With PBEsol, we obtain for Ti₂ZnAl (#123) a magnetization M of 0.00 μB per atom. With r2SCAN+rVV10, we obtain for KP (#19) a heat of formation of -0.56 eV/atom. Calculations on CsPd5SnS2 (P4/mmm) with r2SCAN+rVV10, from the Fermi surface yield an average plasma frequency of 2.52 eV. Calculations on WBe2B2 (P-3m1) with r²SCAN yield a magnetization M of 0.00 μB per atom. Calculations on NaAlSi₃O₈ (#7) with r2SCAN, of the electrons alone, at long wavelengths yield a refractive index (RI) of 1.520 and a birefringence δ of 0.008. Measurements on NaAlSi3O8 (albite, P-1) find a refractive index of 1.529 (average index) and a size of the birefringence of 0.008 (single crystal, visible). With r²SCAN, we obtain for Pd₅AgP (#123) a ρ_calc of 10.38 g/cc, a cohesive energy Ec of 4.13 eV/atom and a density of states at the Fermi level of 0.359 per eV per atom. Calculations on Ag₂ScO₂ (#164) with r²SCAN yield a mean atomic volume of 14.7 Å³ per atom. Calculations on Ba₂O(CN₂) (#166) with HSE06+D3 yield a mean atomic volume of 19.7 Å³ per atom. Calculations on PdAs3 (Im-3) (wavelength: 633, thickness: 10) with PBEsol yield a minimum ħω_p over polarizations of 3.33 eV, a principal plasma energy ratio ħω_p,mid/ħω_p,max of 1, a −Re(ε)/Im(ε) at a wavelength of 633 nm of 0.00, a width of the spectral range with hyperbolic behavior of 0.00 eV and a polarised reflectance contrast ΔR at 633 nm of 0 points. Calculations on brownmillerite Ba₂In₂O₅ with HSE06 yield a calculated smallest valence-to-conduction band separation at the same k-point of 2.19 eV. As measured, Ba2In2O5 (Ima2) has an optical gap of 2.94 eV (at an unstated temperature, by diffuse reflectance spectroscopy, on a polycrystal). With r²SCAN, we obtain for NaBe₄TaO₇ (#216) a dh of 0.0 pC/N, a maximum shear piezoelectric coefficient of 0.5 pC/N and a max. thickness-shear k² of 0.0 %. Calculations on Ce2BiN2 (I4/mmm) with r²SCAN yield a magnetization M of 0.00 μB per atom.